Calculated properties

Q: What does an independent-particle absorption spectrum (r2SCAN+rVV10, shifted to HSE06's gap) give for CsCdAs (P63/mmc)?
A: The calculated offset of the absorption edge above Eg is 0.01 eV, the Δn(589 nm) is 0.605 and the n at 589 nm is 2.91.

Task: estimate the an independent-particle absorption spectrum (r2SCAN, shifted to HSE06's gap) result for YTa2O5N (Pc, no. 7) (gap: HSE06, wavelength: 589, thickness: 500).
Answer: calculated offset of the absorption edge above Eg 0.10 eV, n at 589 nm 2.31 and Δn(589 nm) 0.019

Task: estimate the an independent-particle absorption spectrum (r2SCAN, shifted to HSE06's gap) result for LaMg2NbN4 (I-42m, no. 121).
Answer: calculated offset of the absorption edge above Eg 0.22 eV, Δn(589 nm) 0.062 and n at 589 nm 2.61

Q: What does an independent-particle absorption spectrum (r2SCAN, shifted to HSE06's gap) give for ordered WTe0.5Se1.5 (P-6m2, no. 187)?
A: The calculated offset of the absorption edge above Eg is 0.41 eV, the Δn(589 nm) is 1.367 and the n at 589 nm is 4.12.

Q: What does an independent-particle absorption spectrum (r2SCAN, shifted to HSE06's gap) give for InSe (R3m)?
A: The calculated offset of the absorption edge above Eg is 0.09 eV, the Δn(589 nm) is 0.134 and the n at 589 nm is 3.03.

Experimentally, ZrO2 (baddeleyite, P21/c) has a size of the birefringence of 0.07 (greatest minus least index). Experimentally, ZrO2 (phase not stated) has a refractive index of 2.13.
Q: What does an independent-particle absorption spectrum (r2SCAN, shifted to G0W0's gap) give for rutile-type zirconium dioxide?
A: The calculated offset of the absorption edge above Eg is 0.71 eV, the Δn(230 nm) is 0.141 and the n at 230 nm is 2.42.

Q: What does an independent-particle absorption spectrum (r2SCAN, shifted to HSE06's gap) give for yttrium tungstate (Y2W3O12) (P-1, no. 2) (gap: HSE06, wavelength: 420, thickness: 500)?
A: The calculated offset of the absorption edge above Eg is 0.13 eV, the n at 420 nm is 1.91 and the Δn(420 nm) is 0.063.

Task: estimate the an independent-particle absorption spectrum (r2SCAN, shifted to HSE06's gap) result for Bi3RuO7 (P-1, no. 2) (gap: HSE06, wavelength: 193, thickness: 500).
Answer: calculated offset of the absorption edge above Eg 0.29 eV, n at 193 nm 2.43 and Δn(193 nm) 0.333

Task: estimate the an independent-particle absorption spectrum (r2SCAN, shifted to HSE06's gap) result for YZr2Pt2AuSb4 (Cc, no. 9).
Answer: calculated offset of the absorption edge above Eg 0.27 eV, Δn(589 nm) 0.634 and n at 589 nm 5.13

When KCdCl3 (Pnma) is measured, the refractive index is 1.7 (powder, at 589 nm, least principal value, grain immersion in white light).
Task: estimate the an independent-particle absorption spectrum (r2SCAN+rVV10, shifted to HSE06's gap) result for potassium cadmium trichloride (KCdCl3) (Pnma, no. 62) (gap: HSE06, wavelength: 589, thickness: 500).
Answer: calculated offset of the absorption edge above Eg 0.19 eV, n at 589 nm 1.79 and Δn(589 nm) 0.020

Q: What does an independent-particle absorption spectrum (r2SCAN, shifted to HSE06+D3's gap) give for CaGa2Te2S2 (R-3m)?
A: The calculated offset of the absorption edge above Eg is 0.22 eV.

Q: What does an independent-particle absorption spectrum (r2SCAN+rVV10, shifted to HSE06's gap) give for ordered Hg0.5Cd0.5Te (P-4m2, no. 115)?
A: The calculated offset of the absorption edge above Eg is 0.04 eV, the Δn(589 nm) is 0.024 and the n at 589 nm is 3.43.

Q: What does an independent-particle absorption spectrum (r2SCAN+D4, shifted to HSE06's gap) give for germanium monosulfide (GeS) (Cmcm, no. 63)?
A: The calculated offset of the absorption edge above Eg is 0.11 eV and the Δn(589 nm) is 0.912.

Task: estimate the an independent-particle absorption spectrum (r2SCAN, shifted to HSE06's gap) result for Zn3Sn4O7 (Cmc21, no. 36).
Answer: calculated offset of the absorption edge above Eg 0.19 eV, Δn(589 nm) 0.010 and n at 589 nm 2.32

Task: estimate the an independent-particle absorption spectrum (r2SCAN+rVV10, shifted to HSE06's gap) result for Ga4As4H4IBr3 (Pm, no. 6).
Answer: calculated offset of the absorption edge above Eg 0.31 eV, Δn(589 nm) 0.561 and n at 589 nm 2.69

Q: What does an independent-particle absorption spectrum (r2SCAN, shifted to HSE06's gap) give for Ga2Se5 (I4/m)?
A: The calculated offset of the absorption edge above Eg is 0.12 eV, the Δn(589 nm) is 1.229 and the n at 589 nm is 3.84.

Q: What does an independent-particle absorption spectrum (r2SCAN, shifted to HSE06's gap) give for Cs2Sn5Si3B16N16F24 (P1, no. 1) (gap: HSE06, wavelength: 589, thickness: 500)?
A: The calculated offset of the absorption edge above Eg is 0.22 eV, the n at 589 nm is 1.62 and the Δn(589 nm) is 0.151.

Measurements on FeO (wüstite, Fm-3m) find a refractive index of 2.32 (at 589 nm).
Q: What does an independent-particle absorption spectrum (r2SCAN+U, shifted to HSE06's gap) give for iron(II) oxide (FeO) (Ama2, no. 40) (gap: HSE06, wavelength: 633, thickness: 200)?
A: The calculated offset of the absorption edge above Eg is 1.60 eV, the n at 633 nm is 2.16 and the Δn(633 nm) is 0.084.

Task: estimate the r2SCAN+U result for MgBeTi2V2O8 (Cmc21, no. 36).
Answer: calculated offset of the absorption edge above Eg 0.02 eV, Δn(589 nm) 0.570 and n at 589 nm 1.41

Measurements on MoO3 (Pnma) find a refractive index of 2.3.
Q: What does an independent-particle absorption spectrum (r2SCAN+U, shifted to G0W0's gap) give for molybdenum(VI) oxide (MoO3) (R3c, no. 161) (gap: G0W0, wavelength: 193, thickness: 500)?
A: The calculated offset of the absorption edge above Eg is 0.15 eV, the n at 193 nm is 1.62 and the Δn(193 nm) is 0.737.

Q: What does an independent-particle absorption spectrum (r2SCAN, shifted to HSE06's gap) give for gallium monoxide (GaO) (P63/mmc, no. 194)?
A: The calculated offset of the absorption edge above Eg is 0.28 eV, the Δn(589 nm) is 0.088 and the n at 589 nm is 2.28.

Q: What does an independent-particle absorption spectrum (r2SCAN+rVV10, shifted to HSE06's gap) give for BaGa4Te7 (Pmn21, no. 31)?
A: The calculated offset of the absorption edge above Eg is 0.29 eV.

Task: estimate the an independent-particle absorption spectrum (r2SCAN, shifted to HSE06's gap) result for Mg2AsN3 (Cmc21, no. 36).
Answer: calculated offset of the absorption edge above Eg 0.19 eV, Δn(589 nm) 0.034 and n at 589 nm 2.10

Task: estimate the an independent-particle absorption spectrum (r2SCAN+rVV10, shifted to HSE06's gap) result for K8Pr6Se3S12 (P2, no. 3) (remark: 4f levels left out).
Answer: calculated offset of the absorption edge above Eg 0.28 eV, Δn(589 nm) 0.485 and n at 589 nm 2.42